Calculated properties

compound, symmetry, case, functional, volume [A^3/atom], lab value
GePbSi2Sn4, Cm, "(001) biaxial strain, ε = +3%", rev-vdW-DF2, 31.6, -
delafossite CuO2Sc, R-3m, "(11-20) biaxial strain, ε = +0.5%", r²SCAN0, 12.7, unstrained CuO2Sc (R-3m): volume 12.75 Å³/atom (diffraction)
F4LaTe4Y3, P2/m, -, GGA-PBEsol, 24.5, -
V3PtN, Pmmm, -, r²SCAN, 11.9, -
AlCuY, C2/m, -, r²SCAN+rVV10, 19.1, -
Ba2SSe, R-3m, -, GGA-PBEsol, 33.6, -
MgSe2Sr, R-3m, "(0001) biaxial strain, ε = +1.5%", PET-OMat-S (machine-learned potential), 26.3, -
HgK2Se4Sn, I-42m, "(001) biaxial strain, ε = -3%", SG4, 26.5, unstrained HgK2Se4Sn (I-42m): volume 28.27 Å³/atom (diffraction)
LaLu3O6, Pmn2_1, "(100) biaxial strain, ε = +1%", GGA-PBEsol, 12.9, -
AgCuInZn, F-43m, -, PET-OMAD-S (machine-learned potential), 15.9, -
Ag3Cu2, C2/m, -, EAM (force field), 15.4, -
ScMnCuPt, F-43m, -, MS2, 15.5, -
4H-Ag, P6_3/mmc, "ε_[11-20] = +2.4%, uniaxial", GGA-PBEsol, 16.8, unstrained Ag (P63/mmc): volume 18.04 Å³/atom (diffraction)
CaMg3, Pm-3m, -, GGA-PBEsol, 26.4, -
Ca2Pt3Au3Al4, Cmmm, -, GGA-PBEsol, 18.2, -
NbNi5, Cmmm, -, r²SCAN, 11.5, -